When SnInO4 (I-4m2) is calculated with PBEsol, the V/N is 14 A^3/atom.

When cubic antiperovskite Ca3SnO ([111] axis strained uniaxially by -1.5%) is calculated with MACE-MPA-0 (machine-learned potential), the V/N is 23 A^3/atom. Measurements on unstrained Ca3SnO (Pm-3m) find a volume of 22.59 Å³/atom (diffraction).

We ran r²SCAN+rVV10 on Hf6Co4Cu5Au (Amm2, no. 38) ([001] axis strained uniaxially by -2.4%) and found that its V/N is 15 A^3/atom.

When BaPb3 (R-3m, no. 166) (+0.8% (0001) biaxial strain) is calculated with optB88-vdW, the V/N is 37 A^3/atom.

When Al5N3PAs (C222_1, no. 20) is calculated with PBEsol, the V/N is 14 A^3/atom.

When Co7Ag (P-6m2, no. 187) ([11-20] axis strained uniaxially by -1.2%) is calculated with PBEsol, the V/N is 11 A^3/atom.

We ran PET-OMat-S (machine-learned potential) on ordered Ta1.5Nb0.5O5 (Cm, no. 8) (P = 4 GPa) and found that its V/N is 14 A^3/atom.

When Sc2AuGe3 (P3m1) is calculated with PET-MAD-S 1.6 (machine-learned potential), the V/N is 18 A^3/atom.